[PBE0] half-Heusler PdErSb: lattice parameter a = 6.512 Å [expt.: a = 6.472 Å (single crystal, single-crystal X-ray diffraction)]
[DFT (PBE)] Li2Mo2O5(SeO3)2 (Pmn21): lattice parameter a = 8.416 Å, b = 17.018 Å, unit-cell parameter c = 19.652 Å
[SCAN] lithium tin arsenide LiSn2As2 (R-3m): lattice parameter a = 3.997 Å, unit-cell parameter c = 25.628 Å
[r2SCAN0] TmAu2 intermetallic (I4/mmm): lattice parameter a = 3.654 Å, unit-cell parameter c = 8.899 Å [expt.: a = 3.644, c = 8.896 Å (diffraction)]
[optB86b-vdW] Cs3Cu2I5 (Pnma): lattice parameter a = 10.096 Å, b = 11.565 Å, unit-cell parameter c = 14.144 Å [expt.: a = 10.147, b = 11.675, c = 14.386 Å (diffraction, on the paper's own axes)]
[r2SCAN0] half-Heusler ZnLiN: lattice parameter a = 4.838 Å [expt.: a = 4.877 Å (C1_b, ordered)]
[DFT (r2SCAN)] 6H-B phase of NiBa3Sb2O9: lattice parameter a = 5.799 Å, unit-cell parameter c = 14.344 Å [expt.: a = 5.837, c = 14.392 Å (diffraction)]
[r2SCANh] TlPbI3 (Cmcm): lattice parameter a = 4.663 Å, b = 15.263 Å, unit-cell parameter c = 11.875 Å [expt.: a = 4.622, b = 14.871, c = 11.814 Å (295 K, powder X-ray diffraction, on the paper's own axes)]
[MS2] LaPd2As2 (I4/mmm): lattice parameter a = 4.289 Å, unit-cell parameter c = 10.343 Å
[DFT (PBEsol)] MnNa2Ge2Se6 (I4/mcm): lattice parameter a = 7.719 Å, unit-cell parameter c = 18.720 Å [expt.: a = 7.772, c = 19.077 Å (153 K, diffraction)]
[optB88-vdW] cesium erbium zinc telluride CsErZnTe3 (Cmcm): lattice parameter a = 4.392 Å, b = 16.766 Å, unit-cell parameter c = 11.612 Å [expt.: a = 4.36, b = 16.706, c = 11.534 Å (153 K, diffraction, on the paper's own axes)]
[DFT (PBEsol)] calcium germanide Ca2Ge (Pnma): lattice parameter a = 7.522 Å, b = 4.802 Å, unit-cell parameter c = 8.960 Å [expt.: a = 7.734, b = 4.834, c = 9.069 Å (diffraction, on the paper's own axes)]
[AM05] dioptase (CuSiO3·H2O): lattice parameter a = 14.628 Å, unit-cell parameter c = 7.759 Å [expt.: a = 14.61, c = 7.8 Å (dioptase (phenacite type), 298 K, X-ray diffraction)]
[rVV10] rocksalt LuN: lattice parameter a = 4.792 Å [expt.: a = 4.765 Å (rocksalt)]
[PBE+D3] CdHgSBr (Cmmm): lattice parameter a = 9.535 Å, b = 16.528 Å, unit-cell parameter c = 5.479 Å
[rVV10] Heusler Ru2MnSi (Fm-3m): lattice parameter a = 5.944 Å [expt.: a = 5.887 Å (L21, 298 K)]